Computed values

Formula	Space group	System	Functional	Remark	Magnetization M [Bohr magnetons per atom]	experiment
Cu3ZnO4	Cmmm	-	PBEsol	doubtful	0.14	-
IrCo2	C2/m	-	WC	-	1.12	-
KCrF4	Fd-3m	-	PBE+U	-	0.50	-
Ag8Cu3Co2O10	Cm	-	r²SCAN	-	0.00	-
CrFe2F9	P-3m1	-	PBE+U	-	0.00	-
TiTaCo8Cu2	R3m	uniaxial strain ε = -3% along [0001]	PBE	doubtful	0.49	-
MnPtCoNi5	Pmmm	-	PBE	-	1.02	-
SrTi2ZrO6	P4/mmm	at 12 gigapascals	PBE	doubtful	0.00	-
CoNi11O16	P-4m2	-	PBE+U	-	0.04	-
LuNi4B	P6/mmm	-	PBE	-	0.00	-
CuMnO2	P-1	-	r²SCAN	-	0.00	-
SnFe2F6	P42/mnm	-	r²SCAN	-	0.00	-
Fe3C2	I4/mmm	+1% equibiaxial strain in (001)	PBE	-	0.85	-
Cu2TaCo3	Cm	-	r²SCAN	-	0.63	-
FeCoNi	Imm2	-	PBE	-	1.61	Fe0.3333Co0.3333Ni0.3333 (alloy, Fm-3m): saturation moment per atom 1.7 μB (5 K, SQUID magnetometry)
MoV3Se8	C2/m	-	r²SCAN	-	0.42	-